Calculated properties

K2NiF6 (potassium hexafluoronickelate(IV)) in Fm-3m by MS1 (remark: doubtful: it includes the strain energy of another functional's geometry) -> formation energy -2.3 eV per atom [experiment: formation enthalpy = -1963 kJ/mol (at 298 K, by solution calorimetry)]
ordered In0.4Ga0.2Al0.4P0.6Sb0.4 in C2 by PBEsol -> hole mass (harmonic mean over directions) 0.161 m_e, energy of mixing from In3Al2P3Sb2 and Ga3Al2P3Sb2 in the Imm2 structure 0.668 meV/atom
Mg4ZnSe5 in R3m, (11-20) surface, 4.1 Å film by PBEsol -> electron affinity 3.4 eV
HgZnSe2 in Pna21 by HLE16 -> calculated band gap 1.1 eV
Ca2GeSiN4 in I-4, Bi substituting for Si, 1 in 4 by PBEsol -> substitution energy 6.6 eV
KGeNO in Pca21, (100) surface plane, 14.4 Å thin film by r2SCAN -> electron affinity 2.1 eV
Sr3Ga2GeSi in C2, Sb-on-Ge substitution (Sb(Ge)), 1 out of 5 by r2SCAN -> substitution energy -0.5 eV
Ca2VMnO7 in Cm by PBEsol+U -> calculated widest gap near the Fermi level 1.385 eV, calculated gap between filled and empty levels 1.385 eV
InNbO3 in R-3, nanosheet, 4-layer-thick film by HSE12 -> calculated smallest direct gap 1.903 eV
BaAg6In6 in C2/m, neutral Ba-on-In antisite (Ba(In)) (site 3 of 3), 26-atom host supercell, chemical potentials taken from the elemental phases by PET-OMAD-S (machine-learned potential) -> formation energy 0.9 eV
Zr4CoPt in P4/mcc, (110) surface plane, 9.1 Å thin film by r2SCAN -> density of states within about 0.2 eV of the Fermi level 1.023 states/eV per atom
Ti2ZnN MAX phase by r2SCAN -> density of states within about 0.2 eV of the Fermi level 0.489 states/eV per atom